Computed values

[r2SCAN+D4] yttrium oxide iodide (YOI) (P4/nmm): density = 5.36 g/cm³, energy above competing phases = -113 meV/atom
[PBEsol] SiO2: α-quartz with 3 C added, structure af207e: energy from the start = -5.91 eV
[PBEsol ΔSCF, scaled to measurement] strontium thioaluminate (SrAl2S4) (Cccm): estimated energy of Ce³⁺'s lowest 4f-5d absorption = 3.23 eV
[DFT (r2SCAN)] In4Si3O8 (C2): density = 4.37 g/cm³, energy above competing phases = 144 meV/atom, cohesive energy = 5.18 eV/atom